Computed values

We ran PET-OMat-S (machine-learned potential) on Sc2FeAl4Ge2 (I4/mmm) and found that its atomic volume is 17 Å3/atom.

When a Re atom occupying a Zn lattice site in beta-ZnMoO₄ (1 out of 4) is calculated with HLE16, the total spin magnetic moment of the cell is 1.002 Bohr magnetons.

We ran PBEsol on In2NSb (Pmc21) and found that its calculated band gap is 0.0 eV.

When neutral antisite In on the P sublattice (site 6 of 8) in InGa₅Al₂P₈ (Pm) (32-atom simulation cell) is calculated with TM, the calculated energy of the lowest unoccupied state relative to the highest occupied state is 0.000 eV.

We ran r²SCAN+rVV10 on a (112̄0)-oriented YCu₃P₂ surface (P3̄m1) (film 3.9 angstroms in thickness) and found that its electron affinity (EA) is 4.0 eV.

When KSrCaBiO5 (Imm2) is calculated with PBEsol (remark: doubtful: the cell and its end members may not have kept one structure), the ΔE_mix vs. Immm KSr₂BiO₅ and Immm KCa₂BiO₅ is 7.681 meV atom⁻¹.

We ran rVV10 on a nanosheet of GeSe (R3̄m) (1L) (remark: doubtful) and found that its electron affinity (EA) is 3.5 eV. In the lab, GeSe (Pnma) shows an electron affinity of 4.27 eV (ionisation energy less the band gap).

When a (112̄0)-oriented RhCo₃Ni₂ surface (P3m1) (film 5.1 angstroms in thickness) is calculated with r²SCAN, the calculated band gap is 0.0 eV.

We ran PBEsol on Bi₃SbSeTe₅ (Imm2) and found that its E_form is -0.1 eV atom⁻¹.

When a (101̄0)-oriented C14 Laves phase BaMg₂ surface (film 5.7 angstroms in thickness) is calculated with PBEsol, the E_vac − EF is 2.5 eV.

When a (100)-oriented BaPd₂Al surface (Pmmn) (film 4.3 angstroms in thickness) is calculated with PBEsol, the E_vac − EF is 3.2 eV.

When Fe2PtNi (I-4m2) is calculated with HSEsol, the mean density of states in a window of roughly ±0.2 eV centred on EF is 0.424 states/eV per atom, the electron spin polarization in an energy window around EF is -56.35 % and the maximum spin magnetic moment on a single atom is 3.410 Bohr magnetons.

We ran WC on Mg₂Si (Fm3̄m) and found that its calculated energy of the lowest unoccupied state relative to the highest occupied state is 0.129 eV.

We ran HSE06 on neutral antisite Nb on the Zr sublattice in ZrNbGa (P4/nmm) (24-atom simulation cell) and found that its mean density of states in a window of roughly ±0.4 eV centred on EF is 0.620 states/eV per atom.

We ran r²SCAN on a (101)-oriented Ti₃MoCo₂ surface (P4/mmm) (film 8.6 angstroms in thickness) and found that its mean density of states in a window of roughly ±0.2 eV centred on EF is 0.998 states/eV per atom.

When the (001) surface of CsRb4Br5 (I4/mmm) (17.3 Å film) is calculated with HISS+SOC, the electron affinity (EA) is 1.2 eV.

We ran HSE12 on an Al atom occupying a Si lattice site in TiTa₂Si₂ (P4/mbm) (1 out of 12) and found that its mean density of states in a window of roughly ±0.4 eV centred on EF is 0.190 states/eV per atom.

We ran vdW-DF-C09 on a (001)-oriented Mn₆FeCo₅ surface (Immm) (film 11.9 angstroms in thickness) and found that its mean density of states in a window of roughly ±0.2 eV centred on EF is 1.116 states/eV per atom, its electron spin polarization in an energy window around EF is 42.97 % and its maximum spin magnetic moment on a single atom is 3.203 Bohr magnetons.

When a neutral H interstitial in tetragonal PdO (P42/mmc) (32-atom cell, O-rich) is calculated with PBEsol, the formation enthalpy is 0.2 eV.

When a Cr atom occupying a Mg lattice site in B3 MgSe (Cr doping level: 3.7%) is calculated with r²SCAN, the calculated maximum bandgap in the neighbourhood of the Fermi energy is 1.715 eV and the calculated energy of the lowest unoccupied state relative to the highest occupied state is 0.000 eV. Measurements on undoped MgSe (zinc blende, F-43m) find a band gap of 4.05 eV (300 K).

We ran DD-RSH-CAM on a Pd atom occupying a Fe lattice site in R-phase BiFeO₃ (1 out of 6) (remark: doubtful) and found that its calculated maximum bandgap in the neighbourhood of the Fermi energy is 1.688 eV.

We ran optB86b-vdW on a Ga atom occupying a Si lattice site in delta-FeAl₃Si₂ (Pbcn) (1 out of 8) (remark: doubtful: it includes the strain energy of another functional's geometry) and found that its substitutional energy is 0.2 eV.

We ran optPBE-vdW on a (101̄0)-oriented SrCu₃Si₂ surface (P6₃/mmc) (film 10.4 angstroms in thickness) (remark: doubtful: it includes the strain energy of another functional's geometry) and found that its surface energy γ is 1.2 J/m^2.

When YAu₆Al (C2/m) is calculated with PET-OMAD-S (machine-learned potential), the E_form is -0.5 eV atom⁻¹.

We ran LDA on a (010)-oriented NiTi surface (Pnma) (film 8.1 angstroms in thickness) (remark: doubtful: it includes the strain energy of another functional's geometry) and found that its surface energy γ is 2.6 J/m^2.

We ran rVV10 on a Te atom occupying an I lattice site in NpOI (P4/nmm) (1 out of 8) (remark: doubtful) and found that its mean density of states in a window of roughly ±0.4 eV centred on EF is 1.151 states/eV per atom and its electron spin polarization in an energy window around EF is 99.98 %.

When a Lu atom occupying an Y lattice site in La₃YSb₄ (Cmmm) (1 out of 4) is calculated with r²SCAN+SOC, the mean density of states in a window of roughly ±0.4 eV centred on EF is 0.125 states/eV per atom.

We ran r²SCAN on LaCuRuGe2 (F222) and found that its atomic volume is 19 Å3/atom.

We ran PBEsol on a Pd atom occupying a Ni lattice site (site 1 of 5) in Cr₃Ni₁₂Zn (P4/mmm) (Pd doping level: 4.17%) and found that its mean density of states in a window of roughly ±0.4 eV centred on EF is 1.200 states/eV per atom, its electron spin polarization in an energy window around EF is 50.36 %, its total spin magnetic moment of the cell is 9.458 Bohr magnetons and its maximum spin magnetic moment on a single atom is 2.353 Bohr magnetons.

When B₄AlP₃As₂ (Imm2) is calculated with r²SCAN, the atomic volume is 14 Å3/atom.

When a Ru atom occupying an Ag lattice site in delafossite AgAlO₂ (R3̄m) (1 out of 7) is calculated with r²SCAN, the total spin magnetic moment of the cell is 3 Bohr magnetons.

When Mg₂Eu (P6₃/mmc) is calculated with r²SCAN, the atomic volume is 29 Å3/atom. When it is measured, the volume is 30.59 Å³/atom (diffraction).